{"formula": "RaFeO3", "sg": "C2/c", "xc": "r²SCAN+U", "max. atomic moment [Bohr magnetons]": 3.22, "spontaneous magnetization [T]": 0.00, "FM stabilisation energy against the most favourable competing order [meV per magnetic atom]": -93.2}
{"formula": "LaCoO3", "sg": "R-3c", "xc": "r²SCAN+U", "max. atomic moment [Bohr magnetons]": 2.95}
{"formula": "VFeC", "sg": "P4/nmm", "xc": "r2SCAN", "remark": "the magnetic order is undecided", "max. atomic moment [Bohr magnetons]": 2.58, "spontaneous magnetization [T]": 1.09, "modulus of the electron spin polarization P(E_F) [%]": 20, "FM stabilisation energy against the most favourable competing order [meV per magnetic atom]": 4}
{"formula": "KCrMoF7", "sg": "Cm", "xc": "r²SCAN+U", "max. atomic moment [Bohr magnetons]": 2.30, "spontaneous magnetization [T]": 0.00, "FM stabilisation energy against the most favourable competing order [meV per magnetic atom]": -28}
{"formula": "ordered EuI1.25Br0.75", "sg": "Pm", "xc": "r²SCAN+rVV10", "max. atomic moment [Bohr magnetons]": 6.93, "spontaneous magnetization [T]": 0.82, "FM stabilisation energy against the most favourable competing order [meV per magnetic atom]": 1}
{"formula": "ScMn3FePt5", "sg": "I4_1md", "xc": "r2SCAN", "remark": "the magnetic order is undecided", "max. atomic moment [Bohr magnetons]": 3.98, "spontaneous magnetization [T]": 0.00, "modulus of the electron spin polarization P(E_F) [%]": 0.0, "FM stabilisation energy against the most favourable competing order [meV per magnetic atom]": -72}
{"formula": "Co2F7", "sg": "P-1", "xc": "r²SCAN+U", "max. atomic moment [Bohr magnetons]": 3.28, "spontaneous magnetization [T]": 0.11, "FM stabilisation energy against the most favourable competing order [meV per magnetic atom]": -107}
{"formula": "Gd2GeMoO8", "sg": "I-4", "xc": "r2SCAN", "max. atomic moment [Bohr magnetons]": 6.89, "spontaneous magnetization [T]": 0.00, "FM stabilisation energy against the most favourable competing order [meV per magnetic atom]": -1}
{"formula": "ThFeNi2Pt2", "sg": "Cmmm", "xc": "PBE", "max. atomic moment [Bohr magnetons]": 2.68, "spontaneous magnetization [T]": 0.42, "modulus of the electron spin polarization P(E_F) [%]": 35, "FM stabilisation energy against the most favourable competing order [meV per magnetic atom]": 38}
{"formula": "Zr5Tl3", "sg": "I4/mcm", "xc": "r2SCAN", "max. atomic moment [Bohr magnetons]": 0.47, "spontaneous magnetization [T]": 0.18, "modulus of the electron spin polarization P(E_F) [%]": 2, "FM stabilisation energy against the most favourable competing order [meV per magnetic atom]": 12}
{"formula": "Sc2ZnIn", "sg": "Fm-3m", "xc": "r2SCAN", "max. atomic moment [Bohr magnetons]": 0.05, "spontaneous magnetization [T]": 0.02, "modulus of the electron spin polarization P(E_F) [%]": 1, "FM stabilisation energy against the most favourable competing order [meV per magnetic atom]": 0.2}
{"formula": "LaNi8", "sg": "R3m", "xc": "r2SCAN", "max. atomic moment [Bohr magnetons]": 0.80, "spontaneous magnetization [T]": 0.41, "modulus of the electron spin polarization P(E_F) [%]": 69, "FM stabilisation energy against the most favourable competing order [meV per magnetic atom]": 38}
{"formula": "Fr2Rb2V3F10", "sg": "I4/mmm", "xc": "r²SCAN+U", "max. atomic moment [Bohr magnetons]": 2.28, "spontaneous magnetization [T]": 0.00, "FM stabilisation energy against the most favourable competing order [meV per magnetic atom]": -26}
{"formula": "GdFe3CoB", "sg": "P6/mmm", "xc": "r2SCAN", "max. atomic moment [Bohr magnetons]": 7.32, "spontaneous magnetization [T]": 0.15, "modulus of the electron spin polarization P(E_F) [%]": 30, "FM stabilisation energy against the most favourable competing order [meV per magnetic atom]": -83}
{"formula": "NpTcB4", "sg": "Cmmm", "xc": "r2SCAN", "remark": "the magnetic order is undecided", "max. atomic moment [Bohr magnetons]": 2.97, "spontaneous magnetization [T]": 0.00, "modulus of the electron spin polarization P(E_F) [%]": 0.0, "FM stabilisation energy against the most favourable competing order [meV per magnetic atom]": -1}
{"formula": "NaNiF3", "sg": "R3c", "xc": "r²SCAN+U", "max. atomic moment [Bohr magnetons]": 1.74, "spontaneous magnetization [T]": 0.00, "FM stabilisation energy against the most favourable competing order [meV per magnetic atom]": -45, "experimental value": "NaNiF3 (orthorhombic, Pnma): ordered moment 2 μB (for Ni, 4.2 K); NaNiF3 (phase not stated): saturation moment per atom 0.0118 μB (in a saturating field, 77 K, weak ferromagnetic moment of canted antiferromagnet)"}
{"formula": "Ca2FeAlPO3", "sg": "P4/nmm", "xc": "r2SCAN", "max. atomic moment [Bohr magnetons]": 2.26, "spontaneous magnetization [T]": 0.00, "modulus of the electron spin polarization P(E_F) [%]": 0.0, "FM stabilisation energy against the most favourable competing order [meV per magnetic atom]": -160}
{"formula": "CoHf3Te6", "sg": "R-3", "xc": "r2SCAN", "max. atomic moment [Bohr magnetons]": 1.86, "spontaneous magnetization [T]": 0.08, "modulus of the electron spin polarization P(E_F) [%]": 6}
{"formula": "MnV2O4", "sg": "I4_1/amd", "xc": "r2SCAN", "max. atomic moment [Bohr magnetons]": 3.90, "spontaneous magnetization [T]": 0.15, "experimental value": "MnV2O4 (Fd-3m): ordered moment 4.2 μB (for Mn, roughly, at 5 K, by neutron diffraction, on a powder); MnV2O4 (spinel, Fd-3m): saturation moment per atom 0.3 μB (4.2 K)"}
{"formula": "Li2TiSe2", "sg": "P-3m1", "xc": "r2SCAN", "max. atomic moment [Bohr magnetons]": 1.51, "spontaneous magnetization [T]": 0.00}
{"formula": "Li4CoTeO6", "sg": "C2", "xc": "r²SCAN+U", "remark": "the magnetic order is undecided", "max. atomic moment [Bohr magnetons]": 2.60, "spontaneous magnetization [T]": 0.31, "FM stabilisation energy against the most favourable competing order [meV per magnetic atom]": 0.0}
{"formula": "CsMnBrCl3", "sg": "Cmcm", "xc": "r²SCAN+U+rVV10", "remark": "the magnetic order is undecided", "max. atomic moment [Bohr magnetons]": 3.87, "spontaneous magnetization [T]": 0.26, "modulus of the electron spin polarization P(E_F) [%]": 100, "FM stabilisation energy against the most favourable competing order [meV per magnetic atom]": 3}
{"formula": "Li3V2O5", "sg": "P1", "xc": "r²SCAN+U", "max. atomic moment [Bohr magnetons]": 1.40, "spontaneous magnetization [T]": 0.00, "FM stabilisation energy against the most favourable competing order [meV per magnetic atom]": -24}
{"formula": "Mn12F23", "sg": "Imm2", "xc": "r²SCAN+rVV10", "max. atomic moment [Bohr magnetons]": 4.22, "spontaneous magnetization [T]": 0.03, "FM stabilisation energy against the most favourable competing order [meV per magnetic atom]": -23}